Computed values

With DFT-HSE06, we obtain for double perovskite LiLa2RuO6 (under uniaxial strain of -2% in the [100] direction) a maximum atom-resolved spin moment of 2.118 Bohr magnetons. In the lab, unstrained LiLa2RuO6 (P21/c) shows an ordered moment of 2.2 μB (for Ru, give or take 0.2, by neutron diffraction).
With PBEsol+SOC, we obtain for tetragonal DyGaH4F2 (I4/mmm) a maximum atom-resolved spin moment of 4.639 Bohr magnetons and a largest magnitude of the atomic orbital moment μL of 2.733 Bohr magnetons.